Within r2SCAN, chalcostibite CuSbS₂ is found to have a minimum optical phonon frequency ω_min at the Γ point (imaginary modes negative) of 35.18 cm-1, a directionally averaged lattice thermal conductivity κ_L at 300 K of 3.234 W/m-K and an average lattice thermal conductivity of the isotopically pure crystal at 300 K of 3.244 W/m-K. Experiment gives CuSbS2 (Pnma) a thermal conductivity of 1.5 W/(m K) (300 K).
Cu₄Zn₃Al in I4/mmm, no. 139 was studied in PBEsol, where its minimum optical phonon frequency ω_min at the Γ point (imaginary modes negative) equals 75.13 cm-1.
Within r2SCAN+D3(BJ), anatase TiO₂ (+1.5% axial strain in the [100] direction) is found to have a minimum optical phonon frequency ω_min at the Γ point (imaginary modes negative) of 118.9 cm-1, a relative permittivity ε_r (electronic contribution, averaged over directions) of 6.018 and a long-wavelength refractive index n_∞ averaged over polarisation directions of 2.453. When unstrained TiO2 (anatase, I41/amd) is measured, the electronic permittivity is 6.25 (single crystal, from square of refractive index) and the refractive index is 2.55 (visible).
Within SevenNet-l3i5 (machine-learned potential), Pd₃CuNi₂In₆ in R3̄, no. 148 is found to have a minimum optical phonon frequency ω_min at the Γ point (imaginary modes negative) of 21.21 cm-1.